DFT results

## Pt<sub>3</sub>AlAgO<sub>8</sub> (space group #160), biaxially strained by +2% in the (0001) plane
HSE06@PBE results
calculated VBM–CBM gap: 2.67 eV

## Ti<sub>2</sub>TaBa<sub>3</sub>O<sub>9</sub> (space group #123), under +2.25% shear between [100] and [001]
r2SCAN results
calculated VBM–CBM gap: 0.00 eV

## Ga5AlN6 (space group P31m), -2% uniaxial strain along [11-20]
HSE06@PBE results
calculated VBM–CBM gap: 3.30 eV

## theta-tantalum nitride
rev-vdW-DF2 results
calculated VBM–CBM gap: 0.00 eV
expt.: TaN (ε, hexagonal B35): band gap 0 eV (a metal, no gap)

## aluminum arsenide, -1.2% [001] uniaxial strain
PBE0@PBE results
calculated VBM–CBM gap: 2.67 eV
expt.: unstrained AlAs (zinc blende, F-43m): band gap 2.1 eV (photoresponse of surface barrier contact)

## NaAgHgO2 (space group I4mm), at 2.5 GPa
r2SCAN results
calculated VBM–CBM gap: 0.00 eV

## BaSrTi2O6 (space group Cm), +2% biaxial strain in the (001) plane
PBEsol results
calculated VBM–CBM gap: 2.22 eV
expt.: Ba0.5Sr0.5TiO3 (alloy, Pm-3m): optical gap 3.96 eV (film)

## ordered GaP<sub>0.5</sub>As<sub>0.5</sub> (space group #156)
HSE06 results
calculated VBM–CBM gap: 1.37 eV
expt.: GaP0.5As0.5 (alloy, F-43m): band gap 2.0 eV (300 K)

## alpha-sodium iridate, +2.4% [010] uniaxial strain
PBEsol results
calculated VBM–CBM gap: 0.00 eV
expt.: unstrained Na2IrO3 (C2/m): band gap 0.42 eV (Mott gap, approximate)

## BiHg<sub>2</sub>Cl (space group #160)
revPBE results
calculated VBM–CBM gap: 0.00 eV

## ordered Ta<sub>0.5</sub>Nb<sub>1.5</sub>CN (space group #8), +2% [010] uniaxial strain, lateral dimensions fixed
PBE results
calculated VBM–CBM gap: 0.00 eV

## InAlN2 (space group P3m1), +0.5% uniaxial strain along [0001]
PBE results
calculated VBM–CBM gap: 0.94 eV
expt.: Al0.5In0.5N (alloy, wurtzite, P63mc): optical gap 2.56 eV (film, sputtered on sapphire, degenerate n-type 10^20-10^21 cm-3, Burstein-Moss shifted)